Simulation summary

Within DFT-PBE, ZrTiN₂O (#9) is found to have a volume of 12 A^3/atom.

Within DFT-PBEsol, Hf₂NbTiO₈ (#111) is found to have a volume of 10 A^3/atom.

Within DFT-PBE, Tb₃CoPt₂Ga₃ (#189) is found to have a volume of 19 A^3/atom.

ZrNbCN (R3m) was studied in DFT-PBEsol, where its volume equals 11 A^3/atom.

PTaO₄ (#65) was studied in PET-OMAD-S (machine-learned potential), where its volume equals 10 A^3/atom.

Within DFT-PBEsol, HfZrO₄ (#115) (at 6 GPa) is found to have a volume of 11 A^3/atom.

In₂Ga₂NAs₃ (#6) (+0.5% biaxial strain in the (100) plane) was studied in DFT-PBEsol, where its volume equals 22 A^3/atom.

zinc-blende GaAs (F-43m) (+1% biaxial strain in the (110) plane) was studied in DFT-PBE, where its volume equals 24 A^3/atom. Experiment gives unstrained GaAs (F-43m) a volume of 22.59 Å³/atom (diffraction).